Simulation summary

DFT-r2SCAN predicts that Ge1 Si9 Sn2 [P31m, No. 157] has a formation energy of 0.11 eV per atom.
AM05 gives the Fe3 Ni2 (100) surface [C2/m, No. 12] (slab thickness = 17.0 Å) a work function of 4.19 eV.
PBE+D3 predicts that Br2 Cu1 [C2/m, No. 12] (ε_biaxial = -0.8%, strain plane (001)) has a density of states within about 0.4 eV of the Fermi level of 0.624 states/eV per atom.
LAK gives a neutral Zr monovacancy in anatase-type ZrO2 (30-atom supercell) a net spin moment of the cell of 4 μB and a largest spin moment on one atom of 0.631 μB.
rev-vdW-DF2 gives Ge1 Si1 Ti1 W1 [Pmm2, No. 25] a density of states within about 0.4 eV of the Fermi level of 0.474 states/eV per atom.
DFT-r2SCAN gives tetragonal gamma-LiAlO2 a volume of 10.4 Å³ per atom. Experiment gives LiAlO2 (P41212) a volume of 10.43 Å³/atom (345 K, diffraction).
DFT-PBEsol gives a neutral Ga-on-Al antisite defect (site 2 of 2) in ordered In0.5Ga0.5AlO3 [R3, No. 146] (40-atom supercell) a mean outward shift of the defect site's first shell of neighbours of 0.050 Å and a largest shift of a host atom of 0.062 Å.
DFT-r2SCAN predicts that Pd2 Si1 [P-62m, No. 189] (remark: doubtful: it includes the strain energy of another functional's geometry) has a formation energy of -0.68 eV per atom. As measured, it has a formation enthalpy of -240 kJ/mol, or -0.828 eV/atom (298 K).
DFT-HSE06 gives Se substituting for S (next to 3 Bi) in BiSb3S2Te4 [Cm] (1 in 6) a theoretical widest gap near the Fermi level of 0.667 eV and a theoretical gap between filled and empty levels of 0.667 eV.
DFT-PBE predicts that O substituting for C (site 2 of 6) in SiC [Pm] (1 in 12) has a density of states within about 0.4 eV of the Fermi level of 0.096 states/eV per atom.
PBE+D3(BJ) predicts that the chalcopyrite CuInSe2 (110) surface (slab thickness = 8.2 Å) has a theoretical band gap of 0.68 eV. In experiments on bulk CuInSe2 (chalcopyrite, I-42d), the band gap is 1.04 eV.
DFT-PBE predicts that P at the S position in vysotskite (PdS) (sublattice concentration 1/16) has a theoretical gap between filled and empty levels of 0.000 eV.
DFT-r2SCAN predicts that ordered Sn0.5Ge0.5S1.5Se0.5 [C2/m, No. 12] has a volume of 22.6 Å³ per atom.
PBE+D3(BJ) predicts that ordered Al0.2In0.4Ga0.4Sb [P1, No. 1] has a theoretical band gap of 0.23 eV.
revPBE predicts that the ordered PdGe0.5Si0.5 (100) surface [Pmn21, No. 31] (slab thickness = 7.0 Å) has a density of states within about 0.2 eV of the Fermi level of 0.345 states/eV per atom.
DFT (LDA) predicts that the O5 Sc2 Sn1 (001) surface [Cmcm, No. 63] (slab thickness = 15.7 Å) has an electron affinity of 2.38 eV.
DFT-r2SCAN gives neutral interstitial B in Mo1 N1 [P63/mmc, No. 194] (32-atom supercell) a density of states within about 0.4 eV of the Fermi level of 0.420 states/eV per atom.
PBE+D3(BJ) predicts that Pb substituting for Ga in a sheet of GaS (1 in 18) (remark: doubtful) has a work function of 4.55 eV.
DFT-PBE predicts that the In1 Ti1 (110) surface [P4/mmm, No. 123] (slab thickness = 10.5 Å) has a density of states within about 0.2 eV of the Fermi level of 0.984 states/eV per atom.
DFT-PBEsol gives Co3 Ga1 [P63/mmc, No. 194] a theoretical band gap of 0.00 eV.
rigid-ion Morse (force field) gives the rock-salt BaO (001) surface [Fm-3m, No. 225] (slab thickness = 8.2 Å) a surface energy of 0.58 J/m².
DFT-PBEsol predicts that O at the N position in C1 N1 Zr2 [R-3m, No. 166] (sublattice concentration 1/7) has a density of states within about 0.4 eV of the Fermi level of 0.254 states/eV per atom.
PET-OMat-S (machine-learned potential) gives Ga at the Si position (site 5 of 5) in ordered Sn0.0625Ge0.0625Si0.875 [P-42m, No. 111] (sublattice concentration 1/28) a substitution energy of 0.32 eV.
DFT-r2SCAN gives As2 Eu1 Zn2 [P-3m1, No. 164] a largest spin moment on one atom of 6.801 μB. When it is measured, the ordered moment is 7.33 μB (single crystal, for Eu, 4 K, single-crystal neutron diffraction).